DFT results

Hg4MnSe2Te3 (#44) by DFT (PBEsol) (remark: not the ground state) => volume per atom 31 Å3/atom
cobalt aluminum germanide (Co4Al3Ge) (#123) by MACE-MPA-0 (machine-learned potential) => volume per atom 12 Å3/atom
Ni2CuAl (P4/mmm) by WC => volume per atom 11 Å3/atom
cesium indium bromide (Cs2InBr5) (#123) by SevenNet-l3i5 (machine-learned potential) => volume per atom 44 Å3/atom
BaSr2Sc3Sn3H3 (R32) by MACE-MPA-0 (machine-learned potential) => volume per atom 24 Å3/atom
yttrium zirconium phosphide (YZrP2) (#12) by BEEF-vdW => volume per atom 20 Å3/atom
intermetallic NbRh (#123), (100)-plane biaxial strain: +0.8% by BEEF-vdW => volume per atom 16 Å3/atom [experiment: unstrained NbRh (P4/mmm): volume 15.38 Å³/atom (diffraction)]
intermetallic HfZr2Au (#123) by HSE06 hybrid DFT => volume per atom 21 Å3/atom
BaMgPt2In (F222) by DFT (PBEsol) => volume per atom 23 Å3/atom
MgCd3S2Se2 (#6) by SCAN+rVV10 => volume per atom 26 Å3/atom
Al2Sn2Se3S (Fmm2), -3% uniaxial strain along [010] by DFT (PBEsol) => volume per atom 25 Å3/atom
cesium hexabromotungstate(V) (#166) by r2SCAN meta-GGA => volume per atom 35 Å3/atom